Simulation summary

At the DFT-LDA level, Sn2OF2 [C2/m] (-1% biaxial strain in the (001) plane) shows a me* of 0.53 m₀. According to DFT (PBEsol), Cs2CuF4 [I4/mmm] has a D(E) averaged from about 0.2 eV below to about 0.2 eV above EF of 0.146 states/eV per atom, a degree of spin polarisation around EF of -96.92 % and a maximum local spin moment of 0.713 μB. At the DFT (PBEsol) level, Hf2N2O [Cc] (remark: doubtful) shows a me* of 0.96 m₀. At the DFT (PBEsol) level, In2GaN3 [Imm2] shows a volume of 14.0 Å3/atom. According to PET-MAD-S 1.6+D3(BJ) (machine-learned potential), AlBNAs [P-6m2] has an enthalpy of formation of -0.32 eV atom⁻¹. At the DFT (PBE) level, GaCd3N [Pm-3m] shows a D(E) averaged from about 0.2 eV below to about 0.2 eV above EF of 0.572 states/eV per atom. At the r2SCAN+rVV10 level, Pb2HgZnS4 [Cm] (remark: doubtful: it includes the strain energy of another functional's geometry) shows an enthalpy of formation of -0.58 eV atom⁻¹. At the DFT (PBEsol) level, Be3Hg2S4Se [R3m] shows a density of 5.644 g/cc, an average nearest-neighbor distance of 2.223 Å, a lattice parameter a of 3.668 Å, a lattice constant c of 48.13 Å and a Be-site bond length averaged over the 4 nearest neighbours of 2.189 Å. At the DFT (PBE) level, VTaSe5 [I4mm] (at a pressure of 3 GPa) shows a volume of 34.9 Å3/atom. According to MACE-MPA-0+D3(BJ) (machine-learned potential), tetragonal HfSrO3 [I4/mcm] (biaxial ε∥ = -2.25%, (001) plane) has a volume of 13.3 Å3/atom. At the DFT (PBEsol) level, Li2Pt7Pd7 [C2] (+1.5% biaxial strain in the (001) plane) shows a calculated bandgap energy of 0.00 eV. At the DFT (PBE) level, ReMgSrBaO6 [F-43m] shows a D(E) averaged from about 0.2 eV below to about 0.2 eV above EF of 0.391 states/eV per atom, a degree of spin polarisation around EF of 77.89 % and a maximum local spin moment of 0.726 μB. According to DFT-LDA, ordered In0.75Ga0.25Se [P3m1] (uniaxially strained by -2% along [11-20]) has a me* of 0.06 m₀. At the DFT (PBE) level, B2AsSb [P-4m2] shows a volume of 16.0 Å3/atom. At the HSE03 level, MoSeTe [P-6m2] (biaxial ε∥ = +2.4%, (0001) plane) shows a calculated bandgap energy of 0.49 eV. At the PBE+D3 level, a freestanding sheet of CdF2 shows an IP of 8.83 eV. At the HSE06 hybrid DFT level, In6As5N [P31m] (ε_biax = +2.4% in the (0001) plane, all other strains zero) shows a calculated bandgap energy of 0.00 eV. At the revTPSS level, Ni2NH [P-4m2] shows an average electron speed at the Fermi level of 1.771 10⁵ m/s. At the DFT (PBEsol) level, Si4C3Ge [Cm] ([100]–[010] shear strain: +2.4%) shows a D(E) averaged from about 0.2 eV below to about 0.2 eV above EF of 0.146 states/eV per atom. According to PET-MAD-S 1.6 (machine-learned potential), TiSnBa2O6 [Amm2] has a volume of 13.6 Å3/atom. At the DFT (PBE) level, Sn5SbAs6 [Cm] shows a lattice parameter a of 7.303 Å, a b of 12.05 Å, a lattice constant c of 7.869 Å, a density of 6.157 g/cc, an average nearest-neighbor distance of 2.708 Å and a conventional unit cell angle β of 114.9 °. According to r2SCAN meta-GGA, Ti2WGe6 [C222] (-1.5% biaxial strain in the (001) plane) has a maximum first-shell bond length around tungsten of 2.788 Å and an out-of-plane strain ε⊥ for the (001) orientation of 0.488 %. Experiment gives unstrained GaP (zinc blende, F-43m) a highest zone-centre phonon of 367 cm⁻¹ (Raman spectroscopy). At the DFT (PBE) level, wurtzite GaP [P6_3mc] (biaxial ε∥ = +3%, (0001) plane) (remark: without LO-TO splitting) shows a highest-frequency Γ mode without LO–TO splitting of 345 cm-1. At the r2SCAN meta-GGA level, Ag3Cu3In2 [Pm] shows a D(E) averaged from about 0.2 eV below to about 0.2 eV above EF of 0.278 states/eV per atom. At the DFT (PBE) level, CuCo [Pmm2] (biaxial ε∥ = +0.75%, (001) plane) shows a net magnetic moment μ of 0.77 Bohr magnetons per atom. At the DFT (PBEsol) level, Mn2Co3Fe5 [P4/mmm] shows a net magnetic moment μ of 1.95 Bohr magnetons per atom. Experimentally, CsCl (Pm-3m) has a highest zone-centre phonon of 101 cm⁻¹ (film, far-infrared transmission). At the DFT (PBEsol) level, rock-salt CsCl [Fm-3m] (biaxial ε∥ = +1%, (001) plane) (remark: without LO-TO splitting) shows a highest-frequency Γ mode without LO–TO splitting of 102 cm-1. At the PBEsol+U level, CSiO4 [Imm2] (remark: doubtful) shows a directionally averaged hole effective mass (harmonic mean) of 1.515 m₀. According to DFT (PBEsol), BiScSr2O6 [C2/c] has an enthalpy of formation of -2.52 eV atom⁻¹. According to DFT (PBE), RhIr [P4/mmm] has a lowest Γ-point phonon frequency excluding acoustic modes (imaginary reported as negative) of 163.0 cm-1. At the r2SCAN meta-GGA level, NiFe2Ir [P3m1] shows a D(E) averaged from about 0.2 eV below to about 0.2 eV above EF of 1.176 states/eV per atom, a degree of spin polarisation around EF of -50.59 % and a maximum local spin moment of 2.997 μB. According to WC, cubic perovskite TiPbO3 (Pm-3m starting model) (remark: doubtful: it includes the strain energy of another functional's geometry) has an energy difference ΔE with respect to the P4mm phase of 12.23 meV/atom.